Simulation summary

compound & symmetry & system & theory & remark & result & experiment \\
\hline
hexagonal La2O3 & P-3m1 & neutral Li interstitial, under +1% of biaxial strain in the (0001) plane, 30-atom cell & DFT (PBE) & doubtful & computed widest band gap in the vicinity of the Fermi level 3.339 eV & undoped La2O3 (P-3m1): band gap 5.5 eV \\
WSSe & R3m, no. 160 & 2D sheet, 4 layers & MS2 & doubtful & valence band maximum below the vacuum level 5.80 eV & - \\
Ge3Si3N8 & R3, no. 146 & Vac_N^0 defect (next to 2 Ge and 1 Si), 28-atom cell & DFT (PBEsol) & doubtful: the moment doesn't fit the electron count, so bands are partly filled on this k-mesh & total magnetization of the cell 0.854 μB; maximum spin magnetic moment on a single atom 0.155 μB & - \\
PdPt (100) surface & P4/nmm, no. 129 & 5.5 Å film & DFT (LDA) & - & work function Φ 5.58 eV & - \\
pretulite (scandium phosphate) & - & As_P defect, 1 in 6 & mBJ & - & computed widest band gap in the vicinity of the Fermi level 5.493 eV; computed energy gap between occupied and unoccupied states 5.493 eV & undoped ScPO4 (I41/amd): optical gap 7.5 eV (powder, exciton peak in VUV luminescence excitation spectrum) \\
cotunnite-type calcium hydride (010) surface & Pnma, no. 62 & 7.1 Å film & DFT (PBE) & - & surface energy σ 0.63 J m⁻² & - \\
HfSnS2Se2 & Pm & sheet, 2 layers & LDA (VWN) & - & computed energy band gap 0.00 eV & - \\
Cd4HgTe2Se3 & Cm & - & PET-OMat-S+D3(BJ) (machine-learned potential) & - & polycrystalline shear wave velocity 1.431 km/s; elastic Debye temperature θD 152.7 K & - \\
niobium oxide arsenate & P4/nmm, no. 129 & - & SevenNet-0 (machine-learned potential) & - & formation energy -1.89 eV per atom & - \\
Ga6N5As & P3m1 & neutral N vacancy (site 4 of 5), 36-atom cell & DFT (PBEsol) & - & near-Fermi-level density of states (DOS, window half-width ≈ 0.4 eV) 0.179 states/eV per atom & - \\
cubic SrTiO3 & Pm-3m & neutral Sr vacancy, 40-atom cell & DFT (PBEsol) & - & mean outward relaxation of the nearest neighbours around the defect 0.081 angstrom; maximum host-atom displacement Δr_max 0.081 angstrom & - \\
RbAu4In2 & I4/mcm, no. 140 & Cs_Rb defect, 1 in 4 & DFT (r2SCAN) & - & substitutional energy 0.21 eV & - \\
Hg2STe (11-20) surface & R3m, no. 160 & 4.4 Å film & DFT (PBE) & - & E_vac − E_CBM 3.94 eV & - \\
Sc2In4O9 & Cm, no. 8 & - & SevenNet-0 (machine-learned potential) & - & Hill-averaged shear modulus GH 41.32 GPa; polycrystalline Young's modulus (Hill) 113.9 GPa; maximum zone-centre phonon frequency ω_max of the modelled cell 594.3 cm-1; energy relative to the composition-weighted average of In2O3 and Sc2O3 in their C2/m forms 19.67 meV/atom; ν_VRH 0.379; polycrystalline longitudinal elastic wave velocity vl 5.841 km/s & - \\
BiSbSe2Te & R3m, no. 160 & 2D sheet, 2 layers & PBE+D3(BJ) & - & computed minimum direct band gap 0.582 eV & bulk BiSbSe2Te (tetradymite solid solution, R-3m): band gap 0.3 eV (77 K, scanning tunneling spectroscopy) \\
BST50 & I4mm, no. 107 & Vac_Ti^0 defect, 30-atom cell, from the pure elements & DFT (PBEsol) & - & formation energy 14.89 eV & - \\